DFT results

When Ta4Ag [I4/m] is calculated with SevenNet-l3i5 (machine-learned potential) (remark: doubtful: it relaxed to a cell whose proportions differ from the given one's by over 8%), the cell volume per atom is 18.4 Å3/atom.

Experiment gives Ni (Fm-3m) an ordered moment of 0.62 μB (for Ni, neutron scattering). When Ni [Im-3m] is calculated with DFT (LDA), the DOS within ~0.2 eV of E$_{F}$ is 1.855 states/eV per atom, the average Fermi velocity is 2.898 10⁵ m/s and the largest on-site spin moment is 0.000 μ_B.

We ran DFT-PBEsol on In$_{6}$BP$_{2}$Sb$_{5}$ [R3m] and found that its DOS within ~0.4 eV of E$_{F}$ is 0.122 states/eV per atom.

We ran rev-vdW-DF2 on Pd$_{2}$In$_{3}$ [P6$_{3}$/mmc] and found that its theoretical band gap E$_{g}$ is 0.00 eV.

When thortveitite (scandium disilicate) is calculated with MS2, the theoretical band gap E$_{g}$ is 4.94 eV.

When As2S3 (P-1) at ambient pressure is measured, the volume is 24.42 Å³/atom (diffraction). We ran rev-vdW-DF2 on anorpiment (arsenic trisulfide) (pressure: 1 GPa) and found that its cell volume per atom is 23.0 Å3/atom.

We ran SevenNet-0+D3(BJ) (machine-learned potential) on Ba2TiOS3 [Immm] and found that its E$_{form}$ is -2.27 eV atom⁻¹.

When La$_{3}$Cu [Imm2] is calculated with BEEF-vdW (remark: doubtful: it includes the strain energy of another functional's geometry), the E$_{form}$ is -0.05 eV atom⁻¹.

We ran DFT-HSE06 on Fe$_{2}$InSe$_{2}$ [I4/mmm] and found that its theoretical band gap E$_{g}$ is 0.00 eV.

We ran MACE-MPA-0 (machine-learned potential) on BaOsGeO6 [P-31c] and found that its shear modulus (VRH average) is 33.52 GPa, its Young's modulus (Voigt–Reuss–Hill average) is 89.04 GPa, its highest zone-center phonon frequency of the computed cell is 682.7 cm-1, its energy relative to the P312 ordering is -1.843 meV per atom, its polycrystalline Poisson's ratio ν (Hill average) is 0.328 and its longitudinal sound velocity v$_{l}$ (polycrystalline) is 4.665 km/s.

When W$_{3}$MoSi$_{2}$ [Fmm2] (uniaxial strain ∥ [100]: -1%) is calculated with DFT-r2SCAN, the longest W bond length in the first coordination shell is 3.195 Å and the average lateral strain is 0.276 %.

When Tl$_{2}$SrZn$_{2}$S$_{4}$ [C2/m] is calculated with evGW@r2SCAN, the theoretical direct gap E$_{g}$,dir is 3.249 eV.

We ran DFT-HSE06 on CsCdCoH$_{6}$ [P312] and found that its cell parameter a is 4.786 Å, its unit-cell edge length c is 6.311 Å, its volumetric mass density is 4.117 g/cm3, its average distance from each atom to its closest neighbor is 1.745 Å, its minimum first-shell coordination distance d$_{min}$ of H is 1.543 Å and its longest H bond length in the first coordination shell is 1.543 Å.

In experiments on Al2Cu (I4/mcm), the volume is 14.96 Å³/atom (diffraction). We ran DFT-HSE06 on θ-Al2Cu [I4/mcm] and found that its cell volume per atom is 14.8 Å3/atom.

We ran DFT-PBEsol on La$_{2}$CoNiCu$_{2}$Si$_{4}$ [P4mm] (+1.5% equibiaxial strain in (110)) (remark: doubtful) and found that its DOS within ~0.2 eV of E$_{F}$ is 0.549 states/eV per atom.

We ran HSE12s on AsSe$_{2}$ [R-3m] and found that its DOS within ~0.2 eV of E$_{F}$ is 0.469 states/eV per atom.

When Ru2Co3Si10 [R-3m] (at 10 GPa) is calculated with AM05, the theoretical band gap E$_{g}$ is 0.00 eV.

We ran HSE06+BSE on wurtzite-derived Mg$_{2}$PN$_{3}$ and found that its electron–hole binding energy of the lowest direct excitonic state is 0.594 eV, its reflectance at 589 nm is 12.70 % and its RI at 589 nm is 2.107.

When MnZn$_{2}$ [Pmn2$_{1}$] is calculated with DFT-r2SCAN, the DOS within ~0.4 eV of E$_{F}$ is 0.406 states/eV per atom and the largest on-site spin moment is 3.562 μ_B.

When Ga$_{2}$TeSe$_{4}$ [I4/m] is calculated with DFT (LDA), the theoretical band gap E$_{g}$ is 1.31 eV.

When chromium titanium aluminum carbide [P6$_{3}$/mmc] is calculated with DFT-HSE06 (remark: doubtful), the E$_{form}$ is -0.33 eV atom⁻¹.

We ran DFT-r2SCAN on BeCd4Se3Te2 [Imm2] and found that its conduction-band effective mass is 0.12 mₑ.

We ran SG4 on B7N2P5 [I-4m2] and found that its theoretical band gap E$_{g}$ is 0.29 eV.

We ran DFT (LDA) on Pb$_{2}$FeSbO$_{6}$ [Fm-3m] (remark: not the ground state) and found that its largest on-site spin moment is 3.829 μ_B.

When Bi$_{6}$SeTe$_{8}$ [P3m1] is calculated with DFT (LDA), the theoretical band gap E$_{g}$ is 0.32 eV.

When Hg$_{2}$Zn$_{5}$S$_{7}$ [R3m] is calculated with DFT-r2SCAN, the directional harmonic mean hole mass ⟨1/m$_{h}$*⟩⁻¹ is 0.477 mₑ, the shear modulus (VRH average) is 26.45 GPa, the Young's modulus (Voigt–Reuss–Hill average) is 70.53 GPa, the single-crystal elastic constant C11 is 103.3 GPa and the single-crystal elastic constant C12 is 51.98 GPa.

We ran OFR2 on Y4AuAsSe2 [P2/m] and found that its DOS within ~0.2 eV of E$_{F}$ is 0.566 states/eV per atom.

We ran DFT-HSE06 on ScTaPt$_{4}$Ga$_{2}$ [P-6m2] (pressure: 3 GPa) and found that its DOS within ~0.2 eV of E$_{F}$ is 0.342 states/eV per atom.

We ran DFT-PBEsol on Cd₂Cu₄Ge₂SeSTe₆ [#8] (+3% biaxial (001) strain at constant perpendicular cell length) and found that its average distance from each atom to its closest neighbor is 2.501 Å, its minimum first-shell coordination distance d$_{min}$ of Se is 2.450 Å and its longest Se bond length in the first coordination shell is 2.696 Å.

When V$_{2}$Re$_{2}$S$_{3}$Te$_{5}$ [P3m1] is calculated with r2SCAN+rVV10, the DOS within ~0.4 eV of E$_{F}$ is 0.443 states/eV per atom and the spin polarisation near the Fermi level is 29.29 %.

When Mg$_{2}$Zn$_{2}$S$_{3}$Te [R3m] is calculated with DFT-r2SCAN, the directional harmonic mean hole mass ⟨1/m$_{h}$*⟩⁻¹ is 0.430 mₑ.

We ran DFT-PBEsol on Cu$_{2}$HgSnSe$_{2}$Te$_{2}$ [P1] (P1 ordering, 50% unlike pairs) and found that its E$_{form}$ is -0.13 eV atom⁻¹.